When GePb3C4 [R3m] (under 15 GPa) is calculated with PBEsol, the density of states within about 0.2 eV of the Fermi energy is 0.154 states/eV per atom.
When Mg6CdZnSe8 [Cmmm] ((100) plane strained biaxially by -1%) is calculated with LDA, the maximum distance from Zn to its first-shell neighbors is 2.661 Å and the lattice strain perpendicular to the (100) planes is 0.662 %.
We ran LDA on Ba2PdWO6 [Fm-3m] (in the unit cell of Ba2NiWO6) and found that its density of states within about 0.2 eV of the Fermi energy is 0.287 states/eV per atom.
We ran PBEsol on Pb2SnTiO6 [P4mm] and found that its formation energy is -1.94 eV per atom.
When cubic cesium lead trichloride [Pm-3m] is calculated with PBEsol, the stiffness matrix element C44 is 4.79 GPa, the ν (Hill average) is 0.323, the polycrystalline longitudinal sound velocity is 3.041 km/s, the vt (polycrystal) is 1.554 km/s and the Debye temperature from elastic constants is 158.1 K. Experimentally, it has a C44 of 5.04 GPa (by ultrasound), a Poisson's ratio of 0.373 (cubic perovskite, 323 K, Hill average of single-crystal constants, pulse ultrasonic elastic constants), a longitudinal speed of sound of 2.594 km/s (cubic perovskite, 323 K, isotropic Hill average from single-crystal constants, pulse ultrasonic elastic constants), a transverse speed of sound of 1.166 km/s (cubic perovskite, single crystal, 323 K, isotropic Hill average from single-crystal elastic constants, ultrasonic pulse) and a Debye temperature of 119 K (cubic perovskite, 323 K, from elastic constants, from Hill average velocities, pulse ultrasonic elastic constants).
We ran r2SCAN on Zn2VAs2O9 [I4cm] and found that its magnetization M is 0.00 μ_B/atom.
When PtNi4Zn5 [C2/m] (uniaxially strained by +3% along [100], zero transverse strain) is calculated with PBEsol (remark: doubtful), the density of states at the Fermi level is 0.281 states/eV per atom.
When a sheet of Mg2SnSe6S is calculated with HSE06@PBE, the theoretical electronic band gap is 2.44 eV.
When HfZr2SiO8 [Pmm2] (on the lattice of HfZr2TiO8) is calculated with PBE, the average nearest-neighbor distance is 2.013 Å and the avg. NN distance at the Si site (4 neighbors) is 1.952 Å.
We ran PBEsol on WNi2Al [Fm-3m] (in the unit cell of WRu2Al) and found that its average nearest-neighbor distance is 2.630 Å and its avg. NN distance at the Ni site (8 neighbors) is 2.630 Å.
We ran PBE on Hf3NbO8 [Amm2] (remark: doubtful) and found that its density of states within about 0.4 eV of the Fermi energy is 0.302 states/eV per atom.
We ran LAK on TiTaC2 [P4/mmm] and found that its mean atomic volume is 10.9 Å3/atom.
When boron nitride [P6_3/mmc] ((0001) plane strained biaxially by +3.6%) is calculated with rVV10, the a-axis length is 2.606 Å, the ρ_calc is 2.083 g/cm3, the average nearest-neighbor distance is 1.505 Å, the minimum first-shell distance around B is 1.505 Å, the maximum distance from B to its first-shell neighbors is 1.505 Å and the lattice strain perpendicular to the (0001) planes is 0.529 %. When unstrained BN (graphite-like, P63/mmc) is measured, the density is 2.25 g/cm³ (crystal specific gravity). When unstrained BN (hexagonal, graphite-like (B12), P63/mmc) is measured, a = 2.51, c = 6.69 Å.
We ran PBEsol on Ti4CN3 [Pm-3m] (under 2.5 GPa) and found that its a-axis length is 4.213 Å, its ρ_calc is 5.452 g/cm3, its average nearest-neighbor distance is 2.106 Å, its minimum first-shell distance around C is 2.106 Å, its maximum distance from C to its first-shell neighbors is 2.106 Å and its ΔV/V0 is -0.829 %.
When BaTaO3 [Pm-3m] is calculated with r2SCAN, the a-axis length is 4.096 Å, the ρ_calc is 8.853 g/cm3, the average nearest-neighbor distance is 2.217 Å, the minimum first-shell distance around Ta is 2.048 Å and the maximum distance from Ta to its first-shell neighbors is 2.048 Å.
When MgFBr [P6_3/mmc] is calculated with HSE06, the theoretical electronic band gap is 5.17 eV.
When WMoSe2Te2 [P3m1] (under 1 GPa) is calculated with optB88-vdW, the mh* (harmonic average over directions) is 0.901 mₑ.
We ran r2SCAN on palladium antimonide [F-43m] and found that its ρ_calc is 7.170 g/cm3, its average nearest-neighbor distance is 2.579 Å, its a-axis length is 5.957 Å and its shortest distance between palladium and a neighbouring atom is 2.579 Å. As measured, PdSb (sudburyite, P63/mmc) has a density of 9.41 g/cm³ (X-ray density).
We ran PBE on Au2S3 [Fdd2] and found that its ρ_calc is 7.569 g/cm3, its average nearest-neighbor distance is 2.367 Å, its a-axis length is 11.70 Å, its length of lattice vector b is 14.41 Å, its c is 5.105 Å and its mean first-shell distance at the S site is 2.399 Å. Measurements on Au2S3 (amorphous) find a density of 8.75 g/cm³.
When SrMgOS [R3m] (at 8 GPa) is calculated with PBE, the mean atomic volume is 16.4 Å3/atom.
When KNi4Pb2 [I4/mcm] is calculated with PBE, the highest spin moment of any atom is 0.000 μ_B.
We ran PBEsol on ordered ZnGa1.75Al0.25 [Amm2] and found that its mean atomic volume is 17.8 Å3/atom.
When CoPtGe2Si2 [R-3m] is calculated with SevenNet-l3i5 (machine-learned potential), the K0 is 119 GPa.
We ran PBEsol on nickel [Fm-3m] and found that its mean atomic volume is 10.4 Å3/atom. In experiments on Ni (Fm-3m), the volume is 10.94 Å³/atom (293 K, diffraction).